Computed values

Task: estimate the PBE result for Al5GaAs4Sb2 (space group No. 1) (+2% biaxial strain in the (100) plane).
Answer: unit cell dimension a 7.201 Å, b 7.368 Å, unit cell dimension c 7.369 Å, volumetric mass density 3.918 g/cm3, average distance from each atom to its closest neighbor 2.533 Å and shortest center-to-vertex distance in the As coordination polyhedron 2.500 Å

Q: What does PBEsol give for Sc6AlN7 (space group C2/m)?
A: The unit cell dimension a is 13.64 Å, the b is 3.122 Å, the unit cell dimension c is 7.646 Å, the volumetric mass density is 4.347 g/cm3, the average distance from each atom to its closest neighbor is 2.184 Å and the β angle of the conventional unit cell is 112.2 degrees.

Q: What does PBE give for Cs2Zn3N2S (space group No. 191)?
A: The unit cell dimension a is 6.290 Å, the unit cell dimension c is 7.159 Å, the volumetric mass density is 3.534 g/cm3 and the average distance from each atom to its closest neighbor is 2.484 Å.

Q: What does LDA give for GeSi5N8 (space group I-4)?
A: The unit cell dimension a is 6.468 Å, the unit cell dimension c is 6.514 Å, the volumetric mass density is 3.962 g/cm3, the average distance from each atom to its closest neighbor is 1.742 Å, the shortest center-to-vertex distance in the Ge coordination polyhedron is 1.823 Å and the d_max from Ge to its first coordination shell is 1.823 Å.

Q: What does PBEsol give for KLiMn3O6 (space group No. 5) (at 12 GPa)?
A: The unit cell dimension a is 5.206 Å, the b is 8.259 Å, the unit cell dimension c is 5.491 Å, the volumetric mass density is 4.489 g/cm3 and the average distance from each atom to its closest neighbor is 1.923 Å.

Q: What does PBEsol give for a two-dimensional (2D) nanosheet of HfZrSn2Se8 (-2.4% uniaxial strain in its plane, at right angles to a shortest lattice vector)?
A: The unit cell dimension a is 7.537 Å, the b is 12.94 Å, the average distance from each atom to its closest neighbor is 2.675 Å, the thickness t measured between outermost atomic centres is 3.205 Å, the shortest center-to-vertex distance in the Se coordination polyhedron is 2.659 Å and the d_max from Se to its first coordination shell is 2.744 Å.

As measured, GdSO4Cl (P21/c) has a = 9.437, b = 6.576, c = 6.801 Å (single crystal, single-crystal structure determination, on the paper's own axes).
Task: estimate the PBE+U result for GdSO4Cl (space group P21/c).
Answer: unit cell dimension a 9.593 Å, b 6.621 Å, unit cell dimension c 6.911 Å and β angle of the conventional unit cell 104.3 degrees

Q: What does r²SCAN give for W3Ti4MoSi8 (space group No. 6) (+0.8% biaxial strain in the (010) plane)?
A: The unit cell dimension a is 6.094 Å, the b is 3.887 Å, the unit cell dimension c is 9.755 Å, the volumetric mass density is 7.643 g/cm3, the average distance from each atom to its closest neighbor is 2.498 Å and the shortest center-to-vertex distance in the W coordination polyhedron is 2.495 Å.

Q: What does PBE give for GaAl2BN4 (space group No. 6)?
A: The unit cell dimension a is 4.859 Å, the b is 3.020 Å, the unit cell dimension c is 5.271 Å, the volumetric mass density is 4.090 g/cm3, the average distance from each atom to its closest neighbor is 1.749 Å and the β angle of the conventional unit cell is 90.33 degrees.

Q: What does PBEsol give for GeSiO4 (space group No. 65)?
A: The unit cell dimension a is 6.062 Å, the b is 6.129 Å, the unit cell dimension c is 2.785 Å, the volumetric mass density is 5.286 g/cm3 and the average distance from each atom to its closest neighbor is 1.809 Å.

Task: estimate the PBE result for ScPb2TaO6 (space group Amm2) (-2% biaxial strain in the (001) plane).
Answer: unit cell dimension a 8.007 Å, b 5.730 Å, unit cell dimension c 6.047 Å, volumetric mass density 8.813 g/cm3, average distance from each atom to its closest neighbor 2.048 Å and shortest center-to-vertex distance in the Pb coordination polyhedron 2.440 Å

Q: What does PBEsol give for Ti2Hf3Nb2C7 (space group Imm2)?
A: The unit cell dimension a is 3.167 Å, the b is 4.482 Å, the unit cell dimension c is 22.12 Å, the volumetric mass density is 9.534 g/cm3, the average distance from each atom to its closest neighbor is 2.213 Å and the shortest center-to-vertex distance in the Ti coordination polyhedron is 2.164 Å.

Q: What does PBEsol give for Sr3Hf2SnO9 (space group No. 164) (-0.8% biaxial strain in the (0001) plane)?
A: The unit cell dimension a is 5.729 Å, the unit cell dimension c is 7.120 Å, the volumetric mass density is 7.241 g/cm3, the average distance from each atom to its closest neighbor is 2.200 Å, the shortest center-to-vertex distance in the Hf coordination polyhedron is 2.035 Å and the d_max from Hf to its first coordination shell is 2.039 Å.

Task: estimate the PBE+D3(BJ) result for Ta3Nb3Br16 (space group Cm) (+1% biaxial strain in the (001) plane).
Answer: unit cell dimension a 12.33 Å, b 7.114 Å, unit cell dimension c 13.48 Å, volumetric mass density 6.197 g/cm3, average distance from each atom to its closest neighbor 2.621 Å and shortest center-to-vertex distance in the Nb coordination polyhedron 2.568 Å

In the lab, K3Bi (Fm-3m) shows a = 8.805 Å (BiF3 type, high-temperature phase, above 673 K). In the lab, K3Bi (hexagonal, P63/mmc) shows a density of 2.98 g/cm³ (calculated density).
Task: estimate the PBEsol result for cubic K3Bi (space group No. 225).
Answer: unit cell dimension a 8.534 Å, volumetric mass density 3.486 g/cm3 and average distance from each atom to its closest neighbor 3.696 Å

Q: What does r²SCAN give for CuInSnO4 (space group No. 26)?
A: The unit cell dimension a is 3.188 Å, the b is 9.771 Å, the unit cell dimension c is 5.395 Å, the volumetric mass density is 7.134 g/cm3, the average distance from each atom to its closest neighbor is 2.106 Å and the shortest center-to-vertex distance in the Cu coordination polyhedron is 2.183 Å.

Measurements on Pt3Mn (cP4, Pm-3m) find a = 3.9 Å.
Task: estimate the PBE result for Cu3Au-type Pt3Mn (spins ferromagnetic).
Answer: unit cell dimension a 3.928 Å, volumetric mass density 17.54 g/cm3 and average distance from each atom to its closest neighbor 2.777 Å

Task: estimate the PBEsol result for Zr2HfTiO8 (space group No. 71) (+0.8% biaxial strain in the (001) plane).
Answer: unit cell dimension a 6.370 Å, b 6.805 Å, unit cell dimension c 6.751 Å, volumetric mass density 6.091 g/cm3, average distance from each atom to its closest neighbor 2.024 Å and shortest center-to-vertex distance in the Zr coordination polyhedron 2.085 Å

In the lab, unstrained HfN (Fm-3m) shows a density of 14.1 g/cm³. In the lab, unstrained HfN (cubic, Fm-3m) shows a = 4.526 Å.
Q: What does PBEsol give for rock-salt HfN (+1.2% biaxial strain in the (111) plane)?
A: The unit cell dimension a is 4.526 Å, the volumetric mass density is 13.79 g/cm3, the average distance from each atom to its closest neighbor is 2.263 Å, the shortest center-to-vertex distance in the N coordination polyhedron is 2.263 Å, the d_max from N to its first coordination shell is 2.263 Å and the out-of-plane strain ε_⊥ for the (111) orientation is -1.137 %.

Task: estimate the PBE result for YAlTaNbO8 (space group P2).
Answer: unit cell dimension a 4.825 Å, b 5.730 Å, unit cell dimension c 5.106 Å, volumetric mass density 6.091 g/cm3, average distance from each atom to its closest neighbor 1.941 Å and β angle of the conventional unit cell 91.10 degrees

In experiments on CsI (Pm-3m), a = 4.56 Å (CsCl type) and the density is 4.51 g/cm³ (cubic, 298 K).
Q: What does PBE give for CsCl-type CsI (space group Pm-3m)?
A: The unit cell dimension a is 4.670 Å, the volumetric mass density is 4.236 g/cm3, the average distance from each atom to its closest neighbor is 4.044 Å, the shortest center-to-vertex distance in the I coordination polyhedron is 4.044 Å and the d_max from I to its first coordination shell is 4.044 Å.

Task: estimate the PBEsol result for HfZrO4 (space group No. 7) (-1.5% biaxial strain in the (001) plane).
Answer: unit cell dimension a 4.952 Å, b 5.152 Å, unit cell dimension c 5.100 Å, volumetric mass density 8.519 g/cm3, average distance from each atom to its closest neighbor 2.049 Å and shortest center-to-vertex distance in the Hf coordination polyhedron 2.012 Å

In the lab, NaCoO2 (rhombohedral, ABCABC oxygen packing, R-3m) at ambient pressure shows a = 2.88, c = 15.58 Å (powder).
Task: estimate the PBE result for O3-NaCoO2 (at 5 GPa).
Answer: unit cell dimension a 2.901 Å, unit cell dimension c 15.36 Å, volumetric mass density 5.069 g/cm3 and average distance from each atom to its closest neighbor 2.030 Å

Task: estimate the r²SCAN result for Mg2Zn3O5 (space group No. 44) (+3% biaxial strain in the (010) plane).
Answer: unit cell dimension a 3.325 Å, b 15.70 Å, unit cell dimension c 4.694 Å, volumetric mass density 4.400 g/cm3, average distance from each atom to its closest neighbor 1.988 Å and shortest center-to-vertex distance in the Mg coordination polyhedron 1.985 Å